Calculated properties

When LiN (Immm) is calculated with r2SCAN, the shear modulus is 50 GPa and the Young's modulus is 120 GPa.
We ran r2SCAN on Mg₈Ru (I4/mmm) and found that its formation energy is 0.01 eV/atom.
When Hf₃AlC (Cmcm) is calculated with r2SCAN, the ratio of the second-greatest to the greatest of the three principal plasma energies is 0.58, the share of sunlight that a flat surface absorbs is 50 %, the transmittance of daylight through a film 10 nm thick is 28 %, the plasmonic quality −ε1/ε2 at 633 nm is 0.00, the reflectance at 633 nm is 48 % and the contrast of the reflectance between polarisations at 633 nm is 7 points.
When Sc₂In₄O₉ (P-3c1) is calculated with the Bethe-Salpeter equation (on r²SCAN's bands), the binding energy of the lowest singlet exciton by the Bethe-Salpeter equation is 0.238 eV, the height of the lowest singlet exciton above the lowest triplet is 24.0 meV, the separation of the lowest singlet from the first that isn't dark is 0.000 meV and the height of the first bright exciton above the lowest singlet is 126 meV.
We ran Boltzmann equation in r²SCAN on SrTiTeO6 (P312) and found that its share of the lattice thermal conductivity that is tunnelling between modes at 300 K by the Boltzmann equation in r2SCAN is 3.10 %, its ratio of the best direction's lattice thermal conductivity to the worst's at 300 K by the Boltzmann equation in r2SCAN is 1.71, its lattice thermal conductivity in its worst direction at 300 K by the Boltzmann equation in r2SCAN is 4.02 W/(m K), its mean width of the phonons, as a share of their frequency, in r2SCAN at 300 K is 1.8 % and its mean lattice thermal conductivity in r2SCAN at 300 K is 5.93 W/(m K).
We ran r²SCAN+rVV10 on BaSrZnP2 (Cmc21) and found that its formation energy is -1.12 eV/atom.
When Rb₃Tl₃Bi₂ (Cmcm) is calculated with r2SCAN, the calculated least direct gap is 0.35 eV.
We ran Boltzmann equation in r²SCAN+rVV10 on Cu2GeTe2S (Imm2) (remark: without scattering by electrons; metallic, and in good metals electrons carry most of the heat; the lattice part leaves out scattering by electrons, so may be too high) and found that its ratio of the best direction's lattice thermal conductivity to the worst's at 300 K by the Boltzmann equation in r2SCAN is 1.24, its lattice thermal conductivity in its worst direction at 300 K by the Boltzmann equation in r2SCAN is 3.42 W/(m K), its mean lattice thermal conductivity at 300 K by the Boltzmann equation in r2SCAN is 3.83 W/(m K) and its mean lattice thermal conductivity in r2SCAN with dispersion forces at 300 K in grains of 20 nm is 1.31 W/(m K).
We ran r2SCAN on Cr₂GaC MAX phase (without spin polarization) and found that its formation energy is -0.02 eV/atom.
When NiAs-type BaO (P6₃/mmc) is calculated with r²SCAN, quasi-harmonic to first order, the mean linear thermal expansion at 300 K by r2SCAN is 16.0 10⁻⁶/K, the mean linear thermal expansion from 300 to 1000 K by r2SCAN is 16.7 10⁻⁶/K, the mean Grüneisen parameter at 300 K by r2SCAN is 1.87 and the thermal pressure coefficient at 300 K by r2SCAN is 3.49 MPa/K. In the lab, BaO (Fm-3m) shows a Grüneisen parameter of 1.56. In the lab, BaO (cubic, Fm-3m) shows a linear thermal expansion coefficient of 17.8 10⁻⁶/K.
We ran r2SCAN on NbVO₅ (Pnma) and found that its bulk modulus is 115 GPa.
We ran HSE06 on Ca2NbO4 (Pbam) and found that its net magnetic moment is 0.00 μB/atom.
We ran HSE06 on K₃AuS₂ (R-3c) and found that its calculated band gap is 3.44 eV.
When Ruddlesden–Popper Sr₃V₂O₇ (I4/mmm) is calculated with r²SCAN+U (remark: the magnetic order is undecided), the largest atomic moment is 0.75 μB and the magnetisation is 0.00 T.
We ran r2SCAN on Hf₄CoPt (I422) and found that its volume is 19.0 Å³/atom.
When ε-FeSi-type NiSi is calculated with r2SCAN, the product of λ and the phonons' mean square energy in r2SCAN, with any correction for spin-orbit coupling is 128 meV² and the logarithmic mean energy of the phonons that couple in r2SCAN, with any correction for spin-orbit coupling is 17.0 meV.
We ran HSE06 on half-Heusler YPtSb and found that its calculated band gap is 0.79 eV. Experiment gives YPtSb (F-43m) a band gap of 0.16 eV (high-temperature resistivity).
We ran HSE06 on In₂HfO₅ (Pnma) (temperature: 300) and found that its lattice thermal conductivity in its best direction at 300 K by the Boltzmann equation in HSE06 is 2.90 W/(m K), its mean lattice thermal conductivity with one isotope of each element at 300 K by the Boltzmann equation in HSE06 is 2.55 W/(m K), its share of the heat-carrying phonons' scattering that is by four-phonon collisions at 300 K by the Boltzmann equation in HSE06 is 8.4 %, its free path beyond which half of the heat is carried at 300 K by the Boltzmann equation in HSE06 is 15.4 nm, its lattice thermal conductivity along a at 300 K by the Boltzmann equation in HSE06 is 2.90 W/(m K) and its lattice thermal conductivity along b at 300 K by the Boltzmann equation in HSE06 is 2.70 W/(m K).
We ran LDA on the (114) surface of In5Bi3 (I4/mcm) and found that its surface energy is 0.48 J/m2.
When TiSiO₄ (Cmmm) is calculated with HSE06, the calculated band gap is 2.67 eV.
When Tc₂Si (Pnma) is calculated with r2SCAN, the density is 9.16 g/cm³, the energy above competing phases is 189 meV/atom, the cohesive energy is 5.97 eV/atom and the states at Fermi level is 0.89 per eV per atom.
We ran vdW-DF-cx on SbTe2Se6 (C2/m) and found that its net magnetic moment is 0.00 μB/atom.
When SrRh₂B₂ (I4/mmm) is calculated with r2SCAN, the density is 6.53 g/cm³, the energy above competing phases is 32 meV/atom, the cohesive energy is 5.63 eV/atom and the states at Fermi level is 0.13 per eV per atom.
When Li3Sr3Ag (Imm2) is calculated with G0W0 from r²SCAN, the lifetime of electrons at 2 eV by G0W0 is 2.43 fs, the inelastic mean free path of electrons at 2 eV by G0W0 is 1.0 nm, the inelastic mean free path of electrons at 5 eV by G0W0 is 0.2 nm, the lifetime of holes at 2 eV by G0W0 is 1.7 fs and the inelastic mean free path of holes at 2 eV by G0W0 is 0.8 nm.